* Ba2F2O2Pt (space group I4/mmm): SevenNet-l3i5 (machine-learned potential) volume per atom 18.1 Å³/atom
* Cl5Ge2H (space group P2_1/c): rVV10 volume per atom 26.1 Å³/atom
* PPbPt5 (space group P4/mmm): MACE-MPA-0 (machine-learned potential) ΔH_f -0.27 eV per atom
* Cu4In3Ni (space group P3m1): MACE-MPA-0 (machine-learned potential) (remark: doubtful: it relaxed to a cell whose proportions differ from the given one's by over 8%) volume per atom 17.2 Å³/atom
* Ti2Mo5Co (space group Pmmm), +2% uniaxial strain along [100]: HSE calculated VBM–CBM gap 0.00 eV
* beta-Li3PO4 (space group Pmn21): G0W0+BSE exciton binding energy (lowest direct state) 1.361 eV, n(589 nm) with excitonic effects 1.606 [experiment: refractive index = 1.55 (at 589 nm, least principal value, optical mineralogy)]
* Co2Ga2Yb (space group I4/mmm): MN12-SX density of states within about 0.2 eV of the Fermi energy 0.440 states/eV per atom
* Li3PSe4 (space group Pmn2_1), (010)-plane biaxial strain: -0.8%: r²SCAN+D3(BJ) hole eff. mass (directional harmonic avg.) 1.219 m_0
* LaAsO4 (space group I41/a), on the lattice of LaSbO4: GGA-PBEsol electron band mass 0.55 m_0
* V2Bi5O12 (space group C2/m), spins ferromagnetic: HLE17 net magnetization 0.05 Bohr magnetons per atom
* MgSe3Sn2 (space group Immm): SOGGA ΔH_f -0.66 eV per atom
* C2H8ZnN2O4Te2 (space group P21/c), at 8 GPa: HSE calculated minimum direct band gap 2.941 eV
* MoTe8W3 (space group Imm2), (010)-plane biaxial strain: -2%: r²SCAN+rVV10 maximum first-shell W–neighbour separation r_max 2.715 Å, out-of-plane strain ε_⊥ for the (010) orientation 1.062 %
* Ca3O9Ti2Zr (space group P-3m1): AM05 electron band mass 0.59 m_0
* RhTa (space group Cmmm): LDA mean Fermi velocity ⟨v_F⟩ 4.286 10⁵ m/s
* GaAlSe3 (space group Cmc21): PET-OMat-S+D3(BJ) (machine-learned potential) lowest optical-branch frequency at the BZ center (negative for an imaginary mode) 48.16 cm^-1
* Au4Ti (space group I4/m), (001)-plane biaxial strain: +1%: HSEsol calculated VBM–CBM gap 0.00 eV
* Pt3Se4Te2 (space group Cm): r²SCAN+D3(BJ) ΔH_f -0.43 eV per atom
* Ga2N7Sc3Y2 (space group R3m): HSE calculated minimum direct band gap 2.123 eV
* BiGaHf2Pt2 (space group Cm): PET-OMat-S (machine-learned potential) E − E(I-42d ordering) -10.94 meV per atom
* O3Sc2Ti (space group P-3m1): r²SCAN volume per atom 10.6 Å³/atom
* In2Ni9Zn (space group P4/mmm): r²SCAN density of states within about 0.4 eV of the Fermi energy 0.786 states/eV per atom, electron spin polarization in an energy window around E_F -54.69 %, highest spin magnetic moment among all atomic sites 0.536 μB
* CoFe3N4 (space group Pc): GGA-PBEsol ρ 6.424 g/cm3, avg. NN distance r_NN 1.801 Å, a 5.099 Å, cell length b 5.936 Å, c 5.105 Å, conventional-cell β 109.0 degrees
* C4H4Cl2 (space group P-1): evGW0@r²SCAN calculated minimum direct band gap 5.913 eV
* ZrTiTa2N4 (space group Pmm2), -1% biaxial strain in the (001) plane: PET-OMAD-S (machine-learned potential) energy difference ΔE with respect to the unstrained lattice 3.701 meV per atom, average in-plane stress (σ_xx + σ_yy)/2 (tensile > 0) -5.710 GPa
* NOZr4 (space group Cmmm): r²SCAN ρ 6.799 g/cm3, avg. NN distance r_NN 2.235 Å
* HfTiGe (space group P4/nmm), +1% biaxial strain in the (110) plane: r²SCAN volume per atom 17.9 Å³/atom
* Mg4IrPtAl2 (space group P-6m2), at 4 GPa: WC density of states within about 0.2 eV of the Fermi energy 0.444 states/eV per atom
* AlBaInO4 (space group I4mm): LDA+U+SOC hole eff. mass (directional harmonic avg.) 1.726 m_0
* AlGa3N4 (space group Amm2): N12 electron band mass 0.25 m_0
* Zn2Hg2Se3S (space group Pm): LDA calculated VBM–CBM gap 0.00 eV
* HfZr3O8 (space group P1): PBE0@PBE calculated minimum direct band gap 6.852 eV